| crystal | symmetry | case | theory | remark | result | measured |
|---|---|---|---|---|---|---|
| Y2FeGa6 | Fm-3m | (111) surface, 19.8 Å film | r2SCAN meta-GGA | - | net spin moment 0.26 Bohr magnetons per atom | - |
| Au1 Sb1 Tl1 | Pna2₁ | neutral gold vacancy defect (site 2 of 2), 24-atom cell | HSE06 hybrid DFT | - | N(E) within ~0.4 eV of EF 0.290 states/eV per atom | - |
| C1 Hf2 N7 Zr6 | P1̄ | substitutional niobium impurity at the zirconium site (site 3 of 3), 1 in 12 | r2SCAN meta-GGA | - | a 3.233 Å; cell length b 7.244 Å; cell length c 8.565 Å; mean dopant-site bond length (CN = 6) 2.312 Å; change in cell volume per atom -0.655 % | - |
| LaSbO4 | I41/a | - | HSE06 hybrid DFT | - | formation energy from the elements -2.43 eV atom⁻¹ | - |
| ordered Cd₀.₂₅Zn₀.₇₅Se | Cm | substitutional aluminum impurity at the zinc site (site 1 of 3), 1 in 12 | HLE17 | - | calculated largest spacing between adjacent energy levels near the Fermi level 1.794 eV; calculated E_gap (HOMO-LUMO) 0.000 eV | Cd0.25Zn0.75Se (alloy, F-43m): band gap = 2.46 eV (film, 15 K, photoluminescence) |
| Y4Zn3Al | R-3m | (10-10) surface, 5.8 Å film | r2SCAN+D3(BJ) | - | N(E) within ~0.2 eV of EF 0.852 states/eV per atom | - |
| Ag4 Zn3 | Cmmm | neutral silver vacancy defect (15-fold site), 28-atom cell, Zn-rich | r2SCAN+D4 | - | E_f 0.92 eV | - |
| Ag1 In1 Sn3(001) | C2/m | 11.6 Å film | DFT-LDA | doubtful: it includes the strain energy of another functional's geometry | surface energy σ 0.49 J m-2 | - |